First-principles data

Formula	Space group	System	Method	Result	expt.
Al2PAs	P3m1	-4.5% biaxial strain in the (11-20) plane	PBE+D3(BJ)-ATM	average high-frequency dielectric constant 8.891; mean long-wavelength refractive index 2.982	-
calcium metagermanate perovskite	Pnma, #62	-	mBJ	calculated E_gap 3.60 eV	-
Pb2SSe	P4/mmm	-	PET-OMAD-S (machine-learned potential)	V/N 27.1 Å^3/atom	-
copper	-	-	EAM (force field)	V/N 11.8 Å^3/atom	volume 11.49 Å³/atom (180 K, diffraction)
NiAgAl₃	P3m1, #156	+3.6% biaxial strain parallel to (0001)	r2SCAN+rVV10	calculated E_gap 0.00 eV	-
rock-salt rubidium fluoride	Fm3̄m, #225	-	HSE06@PBE	calculated direct gap Eg,dir 7.604 eV	band gap 10.3 eV (NaCl structure)
famatinite-type Cu₃AsSe₄	-	uniaxial [001] strain of -0.75%	GGA-PBE	average DOS within approximately ±0.2 eV of the Fermi level 0.346 states/eV per atom	-
In₅ScN₆	Pmm2, #25	-	MACE-MPA-0 (machine-learned potential)	arithmetic mean of the Voigt and Reuss shear moduli 44.60 GPa; VRH Young's modulus 118.0 GPa; ν_VRH 0.323; isotropic aggregate VP 5.292 km s⁻¹; polycrystalline transverse sound velocity 2.704 km s⁻¹; ΘD (elastic) 358.3 K	-
GaAl4P5	Imm2	-	GGA-PBE	V/N 20.9 Å^3/atom	-
Pb₆S₅Se	P3̄m1, #164	-2.4% biaxial strain parallel to (0001)	PET-OMat-S (machine-learned potential)	V/N 26.9 Å^3/atom	-
Sn₂Mo₂Se₇Te	Pm, #6	-	HSE	calculated E_gap 0.00 eV	-
antimony(III) telluride	-	nanosheet	r²SCAN	calculated E_gap 0.97 eV	-
MnFe₃	Cmmm, #65	-	RPBE	calculated E_gap 0.00 eV	-
MnFeAs	P4/nmm, #129	uniaxial [110] strain of +3%	LAK	average DOS within approximately ±0.4 eV of the Fermi level 0.710 states/eV per atom; maximum local spin moment 3.802 μ_B	unstrained MnFeAs (tetragonal, P4/nmm): ordered moment 3.6 μB (for Mn, 290 K)
CuGaSSe	P3m1, #156	-	PET-OMat-S (machine-learned potential)	V/N 21.3 Å^3/atom	-
RhNi₂Cu₂Al₅	Cm, #8	-	GGA-PBEsol	average DOS within approximately ±0.2 eV of the Fermi level 0.359 states/eV per atom	-